Calculated properties

Formula  Symmetry  System  Functional  Remark  Result  experiment
SnGeSTe  Pm  sheet, 2L  HISS  doubtful  IP 5.3 eV  -
Pt-Sn compound Pt7Sn  Fm-3m  point defect Ni_Pt (next to 12 Pt), 1-in-28 replacement  hybrid DFT (HSE06)  -  density of states within about 0.4 eV of the Fermi energy 0.609 states/eV per atom; spin polarization near the Fermi level -20.91 %; largest single-site spin moment (m_max) 1.452 μ_B  -
Ca3Y3P3TeS2  Cm  -  GLLB-SC  -  hole effective mass mh* harmonically averaged over directions 0.689 mₑ  -
Ti4C3Bi  P6_3/mmc  point defect Hf_Ti (6-fold site), 12.5% Hf substitution  r2SCAN+SOC  -  density of states within about 0.4 eV of the Fermi energy 0.474 states/eV per atom  -
chalcopyrite silver gallium diselenide  I-42d  -  r2SCAN+rVV10  -  theoretical maximum gap around the Fermi energy 0.846 eV; theoretical energy separation between the highest filled and lowest empty states 0.846 eV  band gap 1.8 eV (powder, optical band gap)
InGa5N5As  Cm  Si substituting for Ga (site 2 of 5), 1 in 15  DFT (r2SCAN)  -  density of states within about 0.4 eV of the Fermi energy 0.066 states/eV per atom  -
GaBAs2  P3m1  -  DFT (r2SCAN)  -  lattice parameter a 3.698 Å; c lattice constant 18.35 Å  -
titanium vanadium nickel silicide (TiV2NiSi2)  R-3m  (11-20) face, 5.5 Å thick layer  DFT-PBEsol  -  surface formation energy 1.9 J/m^2  -
Y8Au4MgInGa2  P2/m  -  PET-MAD-S 1.6 (machine-learned potential)  doubtful  enthalpy of mixing ΔH_mix from the R-3m end members Y4Au2InGa and Y4Au2MgGa -3.789 meV atom⁻¹  -
boron monoselenide (BSe)  P-3m1  sheet, 2L  HSEsol  doubtful: the cell may not be fully relaxed  IP 5.8 eV  -
LaCsSeTe  R3m  -  DFT-PBEsol  -  theoretical energy band gap 1.6 eV  -
tantalum vanadium nitride (TaVN)  P3m1  neutral point defect Va_N, relative to the pure elements, supercell of 27 atoms  DFT (r2SCAN)  -  formation energy 2.9 eV  -
Ca-Au-Ag-Zn compound CaAu2AgZn2  P-3m1  (11-20) face, 8.9 Å thick layer  SG4  doubtful: it includes the strain energy of another functional's geometry  surface formation energy 1.1 J/m^2  -
Co-Ni compound Co3Ni2  R-3m  (10-11) face, 4.2 Å thick layer  PBEsol+DMFT  -  largest paramagnetic-state d-shell local moment at long times 1.365 μ_B; largest instantaneous d-shell magnetic moment 1.791 μ_B; quasiparticle mass enhancement 1/Z 3.204  -
HfZrPd4In2  P-6m2  -  DFT-PBEsol  -  E_form -0.7 eV per atom  -
Co2Sn13  P-1  Ge substituting for Sn (site 1 of 7), 1 in 26  MACE-MPA-0 (machine-learned potential)  -  substitution energy E_sub -0.1 eV  -